First-principles data

Compound, Symmetry, Case, Method, Remark, Result, observed
V2SrKO5F, "P4/mmm, No. 123", -, r2SCAN meta-GGA, -, largest atomic moment 0.76 μB; magnetisation 0.00 T; size of the spin polarisation at Fermi level 0.00 %; lead of parallel spins over the best other order -56 meV per magnetic atom, -
Cs3BI6, "P3, No. 143", -, diffusion Monte Carlo on cohesion (with LDA's fixed nodes), -, cohesive energy by diffusion Monte Carlo 2.73 eV per atom, -
Ni3TiO5, P3, -, r2SCAN+U, -, volume 10 Å³ per atom, -
CoPd2O2, P-3m1, -, r2SCAN meta-GGA, -, magnetic moment 0.3 μB per atom, -
Au3HSe2O8, C2/m, -, r2SCAN meta-GGA, -, density 6.46 g/cm³; energy above competing phases 41 meV/atom; cohesive energy 3.34 eV/atom, -
NiCuO2, "Cmme, No. 67", -, r2SCAN+U, -, shear modulus 77 GPa; Young's modulus 202 GPa, -
ScFeGeSe5, "Cmce, No. 64", -, r2SCAN+rVV10, -, largest atomic moment 3.48 μB; magnetisation 0.00 T; lead of parallel spins over the best other order -99 meV per magnetic atom, -
GaInO2, "I-4m2, No. 119", -, r2SCAN meta-GGA, -, magnetic moment 0.0 μB per atom, -
Cr5CuS8, "I-4m2, No. 119", -, r2SCAN meta-GGA, -, formation energy -1.0 eV per atom, -
SnTl4S3, "P21/c, No. 14", -, r2SCAN+rVV10, -, volume 29 Å³ per atom, SnTl4S3 (P4/ncc): volume 27.26 Å³/atom (diffraction)
TiCuSbS4, "Pnma, No. 62", -, r2SCAN+rVV10, -, calculated least direct gap 0.65 eV, -
CoS, "P1, No. 1", NM calculation, r2SCAN+rVV10, -, formation energy -0.4 eV per atom, "CoS (P63/mmc): formation enthalpy -20.2 kcal/mol, or -0.438 eV/atom (298 K)"
CoPt4Zn5, P4/m, -, r2SCAN meta-GGA, the magnetic order is undecided, magnetic moment 0.0 μB per atom, -
Bi4Fe2O9, C2, (110) surface, r2SCAN+rVV10, may be polar, surface energy 0.6 J/m², -
WBeN2, "Pnnm, No. 58", -, HSE06 hybrid DFT, -, calculated band gap 1.9 eV, -
SnCa2S4, "Pbam, No. 55", -, "r2SCAN+rVV10, quasi-harmonic to first order", -, mean linear thermal expansion at 300 K by r2SCAN 12.9 10⁻⁶/K; mean linear thermal expansion from 300 to 1000 K by r2SCAN 13.7 10⁻⁶/K; mean Grüneisen parameter at 300 K by r2SCAN 1.43; thermal pressure coefficient at 300 K by r2SCAN 2.40 MPa/K, -
Fe2Mg2O5, "P-3m1, No. 164", -, r2SCAN meta-GGA, -, magnetic moment 0.0 μB per atom, -
Au3Pd4V2, "Immm, No. 71", "u: 4.5, double counting: fixed, bands: pbesol, kelvin: 600", "PBEsol+DMFT at 600 K with U = 4.5 eV and a fixed double counting, paramagnetic", -, "paramagnet's gap by DMFT 0.0 eV; mass enhancement by DMFT 1.67; electronic heat capacity coefficient γ by DMFT, per formula unit 26.9 mJ/(mol K²); paramagnet's largest lasting local moment along one axis by DMFT 1.05 μB; largest instantaneous local moment along one axis by DMFT 2.24 μB", -
CrGe, "P213, No. 198", (100)-oriented surface, r2SCAN meta-GGA, -, work function 4.3 eV, -
Zr6Ta2NbC2N7, R-3m, -, r2SCAN meta-GGA, -, bulk modulus 281 GPa, -
AlAsS3, "C2/m, No. 12", -, derived from diffusion Monte Carlo on cohesion (with LDA's fixed nodes) and from the RPA on formation and cohesion (on r2SCAN's orbitals), -, shortfall of the RPA's cohesive energy 0.10 eV per atom, -
In5Ge3, "P-3, No. 147", -, r2SCAN meta-GGA, -, magnetic moment 0.0 μB per atom, -
Ni4FeHf, "F-43m, No. 216", (110)-oriented surface, r2SCAN meta-GGA, -, surface energy 2.4 J/m², -
CrV8Hf3, "P-4m2, No. 115", "double counting: fixed, bands: r2scan, kelvin: 600", "r2SCAN+DMFT at 600 K with a fixed double counting, paramagnetic", -, paramagnet's gap by DMFT 0.0 eV; mass enhancement by DMFT 1.37; instantaneous local moment by DMFT 2.69 μB, -